Calculated properties

- bcc Ta, -1.5% biaxial strain parallel to (111), zero out-of-plane strain: r²SCAN+SOC density of states within about 0.2 eV of the Fermi level 1.278 states/eV per atom, mean Fermi velocity 6.093 10⁵ m/s, Drude plasma energy (mean over directions) 8.982 eV, Drude plasma energy (in the basal plane) 8.985 eV, Drude plasma energy (along c) 8.976 eV, resistivity times mean free path, ρλ (mean over directions) 4.228 10⁻¹⁶ Ω m²; vs observed: unstrained Ta (Im-3m): plasma energy 6.2 eV, plasma energy 7.2 eV (295 K, Drude fit)
- PbAlBHfSe6 (R3): r2SCAN meta-GGA highest zone-centre vibration of the computed cell 665.6 cm⁻¹
- PbSi6C (P3m1): r2SCAN meta-GGA density 4.170 g/cm³, mean distance to the nearest neighbour 2.237 Å, lattice constant a 3.378 Å, lattice constant c 15.62 Å, mean distance from the Pb site to its first shell of neighbours 2.481 Å
- CdMg2SeTe2 (I-4m2): PET-OMAD-S (machine-learned potential) volume 31 Å³/atom
- MgYAuCu (F-43m): DFT-LDA formation energy -0.5 eV/atom
- Au4SnIn (Cmmm): r²SCAN+SOC density of states within about 0.2 eV of the Fermi level 0.323 states/eV per atom
- Sr3SeTe2 (P-3m1): r2SCAN meta-GGA lowest optical phonon at the zone centre (negative if imaginary) 65.94 cm⁻¹, mean lattice thermal conductivity at 300 K 5.850 W/(m K), lattice thermal conductivity across the c axis at 300 K 5.599 W/(m K), lattice thermal conductivity along the c axis at 300 K 6.353 W/(m K), mean lattice thermal conductivity at 300 K with a single isotope of each element 6.026 W/(m K)
- ZnMoPt6 (P4/mmm), on the lattice of MgMoPt6: HSE06 hybrid DFT density of states within about 0.2 eV of the Fermi level 0.459 states/eV per atom
- SrMgZn2Si2 (P-3m1): PET-OMat-S (machine-learned potential) formation energy -0.2 eV/atom
- Sr3SSe2 (Immm): r²SCAN-L hole mass (harmonic mean over directions) 0.522 m_e
- AlTe (R3m): rev-vdW-DF2 formation energy -0.4 eV/atom
- Mg2Sc2Ag3 (R-3m): PET-MAD-S 1.6 (machine-learned potential) shear modulus (Hill average) 13.19 GPa, Young's modulus (Hill average) 36.68 GPa, elastic constant C11 93.35 GPa, elastic constant C12 74.21 GPa, elastic constant C13 30.82 GPa, elastic constant C33 68.51 GPa